HSE06 predicts that Ag₂CdSnTe₃Se in Cm has a volume of 33 Å³ per atom. PBEsol gives Y₂ScInN in P4/mmm a volume of 20 Å³ per atom. r²SCAN gives Sr2ScBiO6 in P21/c a volume of 14 Å³ per atom. PBEsol gives CaY₂Au₂ZnIn₃ in Imm2 a volume of 22 Å³ per atom. HSE06 gives VMoGe₄ in Cmme a volume of 15 Å³ per atom. EAM (force field) predicts that Pd8NiPt3 in P1 has a volume of 14 Å³ per atom. MACE-MPA-0 (machine-learned potential) gives Sc₂C in P3̄m1 a volume of 18 Å³ per atom. PET-OMAD-S (machine-learned potential) gives Nb2WMo4 in Fmm2 a volume of 16 Å³ per atom. MACE-MPA-0 (machine-learned potential) predicts that Ca₃Ni₇Si₂ in R3̄m has a volume of 15 Å³ per atom. r²SCAN gives Al2ZrO5 in Cmcm a volume of 11 Å³ per atom. HSE06 gives Hf₃MnN in Cmcm a volume of 16 Å³ per atom. PBEsol predicts that V in Fd-3m has a volume of 13 Å³ per atom. When V (Im-3m) is measured, the volume is 13.94 Å³/atom (diffraction). PET-MAD-S 1.6 (machine-learned potential) gives Zr₆AgZn in Pm3̄ a volume of 21 Å³ per atom. PET-OMat-S (machine-learned potential) predicts that Ca₃Sb₂P in P6₃ has a volume of 30 Å³ per atom. MACE-MPA-0 (machine-learned potential) predicts that Mg₈Ag₆Sn in R3̄ has a volume of 22 Å³ per atom. PBEsol predicts that ZnCu₄NiSe₈ in R3m has a volume of 19 Å³ per atom. r²SCAN gives Ba₃RhC₃N₃ in P6₃/m a volume of 22 Å³ per atom. PET-MAD-S 1.6 (machine-learned potential) gives Ba₆GaBi₂ in P6̄2m a volume of 43 Å³ per atom. r²SCAN predicts that Ti₂V₃C₄ in C2/m has a volume of 10 Å³ per atom. PET-MAD-S 1.6+D3(BJ) (machine-learned potential) predicts that GeSSe in Pccm (remark: doubtful: it relaxed to a cell whose proportions differ from the given one's by over 8%) has a volume of 28 Å³ per atom. r²SCAN predicts that CoAgAl₂ in Cmme has a volume of 14 Å³ per atom. PET-OMat-S (machine-learned potential) predicts that Y₂RhAl₄Ge₂ in I4/mmm has a volume of 19 Å³ per atom. SevenNet-0+D3(BJ) (machine-learned potential) gives ordered Ba₀.₅Sr₀.₅Zr₀.₅Ti₀.₅O₃ in F4̄3m a volume of 14 Å³ per atom. PBEsol gives SrPdInGa₃ in Cmcm a volume of 20 Å³ per atom.